Cu2Sb-type MnAlGe (P4/nmm) by optB86b-vdW (remark: doubtful: it includes the strain energy of another functional's geometry) => energy of formation -0.21 eV per atom
molybdic anhydride-II, atomically thin sheet, number of layers: 1 by GGA-PBE => electron affinity 6.82 eV [experiment: MoO3 (Pnma): electron affinity 6.4 eV]
Cl3 Li1 N3 Na2 Sc3 (Cm) by PET-MAD-S 1.6 (machine-learned potential) => volume 15.5 Å³ per atom
Bi1 Sb1 Se1 Te2 (R3m) by PBEsol+D3(BJ) (remark: doubtful: it includes the strain energy of another functional's geometry) => energy of formation -0.21 eV per atom
zinc-blende BeS (F-43m), As substituting for S, 3.7% As by mBJ => net spin moment of the cell 1 μB, largest spin moment on one atom 0.324 μB
indium telluride (In$_3$Te$_4$) (R$\bar{3}$m) by r²SCAN+D3(BJ) => density of states within about 0.4 eV of the Fermi level 0.221 states/eV per atom
tantalum vanadium carbide (Ta$_2$VC$_3$) (Immm), (001) slab, 13.7 Å slab by DFT-LDA => density of states within about 0.2 eV of the Fermi level 0.587 states/eV per atom
Ge$_2$Sb$_2$Te$_5$ (GST225) (Cm), (010) slab, 6.1 Å slab by WC => theoretical smallest direct gap 0.765 eV [experiment: bulk Ge2Sb2Te5 (hexagonal, P-3m1): optical gap 0.5 eV]
FeNi intermetallic (Pm$\bar{3}$m) by GGA-PBEsol => net moment 1.71 μB per atom [experiment: Fe0.5Ni0.5 (alloy, Fm-3m): saturation moment per atom 1.56 μB (single crystal, 300 K, disordered, volume magnetization)]
ordered Mo$_{0.5}$W$_{0.5}$S$_2$ (C2/m), atomically thin sheet, number of layers: 1 by HSE => theoretical band gap 2.32 eV [experiment: Mo0.5W0.5S2 (alloy, P63/mmc): optical gap 1.87 eV (1 layer, reflectance contrast at room temperature)]
CuTe (cupric telluride) (Fm$\bar{3}$m), (110) slab, 7.6 Å slab by GGA-PBEsol => density of states within about 0.2 eV of the Fermi level 0.625 states/eV per atom
NbP (niobium monophosphide) (I4$_1$md), Se incorporated on the P sublattice, doped with 5.56% selenium by r²SCAN => lattice constant a 3.339 Å, lattice constant c 11.50 Å, mean distance from the doped site to its 6 nearest neighbours 2.594 Å, change in volume per atom 0.631 %
AuCuSn$_2$ intermetallic (P312), Ag incorporated on the Cu sublattice (site 1 of 3), doped with 16.7% silver by r²SCAN+D3(BJ) => density of states within about 0.4 eV of the Fermi level 0.332 states/eV per atom
chalcopyrite AgInSe2 (I-42d), (110) surface, 4.4 Å film by PBEsol+D3(BJ) => ionization potential 5.91 eV
Nb1 S1 Te1 (R3m), atomically thin sheet, number of layers: 1 by vdW-DF-C09 => density of states within about 0.2 eV of the Fermi level 0.898 states/eV per atom
RuAl (ruthenium monoaluminide), (110)-oriented film, ~12 Å thick by GGA-PBE => work function 4.71 eV